Computed values

CaMgH₄ in P2₁/m, under biaxial strain of -0.75% in the (010) plane / PBE / longest distance from Mg to its first shell of neighbours: 2.175 Å / strain normal to the (010) plane: 0.449 %
B₂NAs in P-4m2, uniaxial strain ∥ [001]: -0.5% / PET-OMat-S (machine-learned potential) / volume: 9.7 Å³/atom
SiPb in P6₃mc / PBE / density: 6.311 g/cm³ / mean distance to the nearest neighbour: 2.715 Å / lattice constant a: 4.433 Å / lattice constant c: 7.274 Å / shortest distance from Pb to another atom: 2.715 Å
HInO₂ in Pmn2₁, under biaxial strain of -1.2% in the (001) plane / PET-OMat-S (machine-learned potential) / volume: 10.3 Å³/atom; vs expt.: unstrained HInO2 (Pmn21): volume 9.80 Å³/atom (diffraction)
K₂MgSnO₄ in F-43m / PBEsol / calculated smallest direct gap: 1.725 eV
Ge₃Si₃N₈ in P-6, (11-20) biaxial strain, ε_∥ = +2.4%, ε_⊥ = 0 / PBE / calculated smallest direct gap: 2.422 eV
BiGe₂SbTe₅ in P3m1 / LDA / volume: 29.2 Å³/atom
MgZnCrO₄ in P4₃22 / r2SCAN / net moment: 0.29 μB/atom
InGa₂AlSb₄ in R3m, under biaxial strain of -1.5% in the (0001) plane / r2SCAN / strain normal to the (0001) plane: 0.764 %
MgCu₂O₄ in I4₁/a, P = 1.5 GPa / SevenNet-l3i5 (machine-learned potential) / volume: 9.9 Å³/atom
Sn2Si3C4Ge in R3m / rev-vdW-DF2 / volume: 14.8 Å³/atom
NiZnSn₂ in P-3m1, P = 2.5 GPa / PBEsol / lattice constant a: 4.126 Å / lattice constant c: 4.935 Å / density: 8.248 g/cm³ / mean distance to the nearest neighbour: 2.534 Å / shortest distance from Ni to its first shell of neighbours: 2.468 Å / longest distance from Ni to its first shell of neighbours: 2.601 Å
aluminum nitride in P-6m2, P = 3 GPa / PBE / calculated band gap: 0.16 eV; vs expt.: AlN (phase not stated) at ambient pressure: band gap 6.2 eV (298 K, second group's measurement, ±0.1 eV, optical absorption)
SrAl₂TiO₆ in R32 / rSCAN / mean electron mass: 1.51 m_e
Re2SSe3 in P3m1 / rVV10 / density of states within about 0.2 eV of the Fermi level: 0.719 states/eV per atom
Sn₂Si₄C₃Ge₃ in P3m1 / PET-MAD-S 1.6 (machine-learned potential) (remark: doubtful: it includes the strain energy of another functional's geometry) / energy of formation: 0.39 eV/atom
HgZnS₂ in P3m1 / LDA (remark: without LO-TO splitting) / top optical phonon: 338 cm-1
InN in F-43m / PBEsol / volume: 15.5 Å³/atom; vs expt.: InN (P63mc): volume 15.39 Å³/atom (diffraction)
Hf₃ZrO₈ in C2/m, under biaxial strain of -3% in the (001) plane / r2SCANh / calculated smallest direct gap: 5.385 eV
SrYCoO4 in I4mm / PBEsol / volume: 11.6 Å³/atom
In₃GaAlAs₅ in Cm / SevenNet-l3i5 (machine-learned potential) (remark: without LO-TO splitting) / top optical phonon: 323 cm-1
cubic diamond (carbon) / LDA / static permittivity: 5.8; vs expt.: static permittivity 5.58 (diamond, 300 K, 0-3 kHz)
ScIn₃N₄ in Pm-3m / r2SCAN / shear modulus (Hill average): 111.8 GPa / Young's modulus (Hill average): 280.9 GPa / elastic constant C11: 301.5 GPa / elastic constant C12: 137.1 GPa / elastic constant C44: 137.4 GPa
Ta₃VTe₈ in P3m1 / PBEsol / calculated band gap: 0.00 eV
CdCoO₂ in P4/mmm / LDA (remark: not the ground state) / net moment: 0.75 μB/atom
PbCaTi₂O₆ in P4/mmm / r2SCAN / density: 6.145 g/cm³ / mean distance to the nearest neighbour: 2.109 Å / lattice constant a: 5.517 Å / lattice constant c: 3.897 Å / mean distance from the Pb site to its 12 nearest neighbours: 2.777 Å
ZrTi₃O₈ in P-4m2 / rSCAN / hole mass (harmonic mean over directions): 2.207 m_e
NiAs-type iron telluride / LDA / energy of formation: 0.03 eV/atom
MnFe₂O₃ in Cmmm / r2SCAN / net moment: 0.00 μB/atom
SnWO₅ in Pmm2, P = 8 GPa / r2SCAN / longest distance from O to its first shell of neighbours: 2.098 Å / change in volume: -4.095 %
GeGa₂Te₄ in R-3m, (0001) biaxial strain, ε_∥ = +2.4%, ε_⊥ = 0 / LDA / density of states within about 0.2 eV of the Fermi level: 0.383 states/eV per atom / mean in-plane stress, positive in tension: 2.602 GPa
In₃Ga₂AlP₆ in Cm, (001) biaxial strain, ε_∥ = +2.25%, ε_⊥ = 0 / PET-OMAD-S (machine-learned potential) / energy relative to the unstrained cell: 11.00 meV/atom / mean in-plane stress, positive in tension: 3.283 GPa